Li2TaNbO6 (R3), -1.2% uniaxial strain along [11-20]; PBEsol; m_e*: 1.08 m0
tetragonal indium tin telluride (InSnTe₂) (P4/mmm, no. 123), ε_biax = -0.5% in the (001) plane; PBEsol; lowest optical phonon frequency at Γ (imaginary shown as negative): 30.92 cm⁻¹
orthorhombic SiO₂ (silicon dioxide) (Ima2, no. 46), ε_biax = +1% in the (001) plane; PBE+D3; strain energy: 0.992 meV atom⁻¹; mean biaxial stress (tension positive): 1.223 GPa
w-BN (P63mc); PET-MAD-S 1.6 (machine-learned potential) (remark: doubtful: it includes the strain energy of another functional's geometry); total-energy difference E − E_P6̄m2: 72.22 meV atom⁻¹
orthorhombic magnesium zinc oxide (MgZnO₂) (Cmmm, no. 65); PW91; theoretical bandgap: 2.2 eV; vs expt.: MgZnO2 (alloy, P63mc): band gap = 4.5 eV (film)
monoclinic Mo₂SeTe₃ (P2₁/m, no. 11), sheared by +1.12% between the [001] and [010] axes; r2SCAN+D3(BJ); nearest-neighbor distance averaged over all atoms: 2.667 angstrom; shortest center-to-vertex distance in the Mo coordination polyhedron: 2.509 angstrom; d_max from Mo to its first coordination shell: 2.865 angstrom
orthorhombic barium strontium copper oxide (BaSrCuO₃) (Imm2, no. 44), ε_biax = +1% in the (001) plane; PBE; average volume per atom: 17 A^3/atom
orthorhombic tantalum vanadium molybdenum phosphide (TaVMo₂P₄) (Pmm2, no. 25); PET-OMat-S (machine-learned potential) (remark: without LO-TO splitting); highest phonon wavenumber at q = 0 (without LO–TO splitting): 413 cm⁻¹
hexagonal cadmium mercury telluride (CdHgTe₂) (P6̄m2, no. 187), under 2 GPa pressure; PBE (remark: doubtful); average DOS within approximately ±0.2 eV of the Fermi level: 0.261 states/eV per atom
monoclinic chromium iron boride (CrFeB₈) (P2/m, no. 10), +3% [100] uniaxial strain, lateral dimensions fixed; PBEsol; average DOS within approximately ±0.2 eV of the Fermi level: 0.239 states/eV per atom; strain energy: 10.12 meV atom⁻¹; axial stress under uniaxial loading (tensile positive): 14.73 GPa
rhombohedral MnCrCl₃Br₃ (R3, no. 146); LDA; theoretical bandgap: 0.0 eV
InSe (indium monoselenide), 2D slab, +2.4% in-plane uniaxial strain perpendicular to the shortest lattice vector; r2SCAN; ionization potential (IP): 6.2 eV